DFT results

Crystal; Space group; System; Theory; Remark; Result; experiment
Ti2N2O; Cmc21; -; MACE-MPA-0 (machine-learned potential); -; bulk modulus 70 GPa; -
tetragonal Ga4NPAs2; I-4; O_N center, 1 in 4; DFT-PBEsol; -; "lattice constant a 5.359 Å; lattice constant c 10.46 Å; mean distance from the doped site to its 4 nearest neighbours 2.080 Å; change in volume per atom 0.999 %"; -
monoclinic TiHfO4; Pc; -; DFT-r2SCAN; -; "calculated widest gap near the Fermi level 3.605 eV; calculated gap between filled and empty levels 3.605 eV"; TiHfO4 (orthorhombic, Pbcn): optical gap = 3.42 eV (nanostructure, nanocrystalline sputtered film, allowed indirect transition, optical transmission)
WMoS2Se2; P3m1; under -1.5% of biaxial strain in the (0001) plane; r2SCAN0; -; "calculated widest gap near the Fermi level 2.146 eV; calculated gap between filled and empty levels 2.146 eV"; WMoS2Se2 (alloy, P63/mmc): optical gap = 1.74 eV (nanostructure, UV-Vis absorbance)
vacancy-ordered double perovskite SnCs2Cl6; -; -; DFT-PBEsol; -; "shear modulus (Hill average) 6.03 GPa; Young's modulus (Hill average) 15.26 GPa; elastic constant C11 17.03 GPa; elastic constant C12 7.76 GPa; elastic constant C44 7.19 GPa; Poisson's ratio (Hill average) 0.266"; -
rhombohedral SbNiO3; R3; -; RPBE; -; largest spin moment on one atom 1.466 μB; -
CdHgS2; R3m; -; DFT-PBEsol; -; formation energy -0.40 eV per atom; -
tetragonal Hg2TeSe; P-4m2; -; r2SCAN+D3(BJ)-ATM; -; bulk modulus 47 GPa; -
FeNiB2; Pmn21; (100) surface, 9.2 Å film; DFT-PBEsol; doubtful; work function 5.18 eV; -
monoclinic BiSb3Se2S4; Pm; -; rev-vdW-DF2; -; "mean distance from Se to its 3 nearest neighbours 2.824 Å; mean distance from S to its 3 nearest neighbours 2.790 Å"; -
rhombohedral Al4Ga3P7; R3m; Pb_Ga center (site 3 of 3), 1 in 9; DFT-r2SCAN; -; "calculated widest gap near the Fermi level 1.141 eV; calculated gap between filled and empty levels 0.000 eV"; -
W3S5Te; -; neutral V_W center (next to 6 S) in a sheet, 27-atom cell; DFT-PBE; -; "net spin moment of the cell 0.000 μB; largest spin moment on one atom 0.000 μB"; -
monoclinic TaTiO4; P2_1/c; -; DFT-PBE; -; "density of states within about 0.4 eV of the Fermi level 0.464 states/eV per atom; spin polarisation near the Fermi level 61.64 %; largest spin moment on one atom 0.505 μB"; -
HfSSe; P3m1; sheet, 4 layers; DFT-PBE; doubtful; ionization potential 5.83 eV; -
monoclinic Ge2SiN4; P2_1/m; -; PET-MAD-S 1.6+D3(BJ) (machine-learned potential); -; volume 11.5 Å³ per atom; -
orthorhombic CuRuBC; Amm2; -; DFT-r2SCAN; -; "density of states within about 0.2 eV of the Fermi level 0.410 states/eV per atom; mean Fermi velocity 3.748 10⁵ m/s"; -
monoclinic As2S3; P2_1/c; 2D sheet, 1 layer; DFT (LDA); -; ionization potential 5.98 eV; -
Ta2C; -; (10-10) slab, about 8 Å thick, with W for the outermost Ta; DFT (LDA); -; density of states within about 0.2 eV of the Fermi level 0.663 states/eV per atom; -
orthorhombic TiZrAl4O10; Amm2; -; DFT-r2SCAN; -; volume 10.6 Å³ per atom; -
monoclinic WMoS4; C2/m; -; PBE+D3(BJ); -; volume 17.3 Å³ per atom; -
post-perovskite IrCaO3; -; F_O center (5-fold site), 1 in 18; DFT-r2SCAN; -; substitution energy -0.78 eV; -
monoclinic CdCa5O6; P2/m; -; DFT-PBE; -; volume 14.1 Å³ per atom; -
HgCdSTe; R3m; -; Stillinger-Weber (force field); -; volume 29.0 Å³ per atom; -
tetragonal Mo3Ta3N4; P4mm; -; DFT-PBE; -; density of states within about 0.4 eV of the Fermi level 0.334 states/eV per atom; -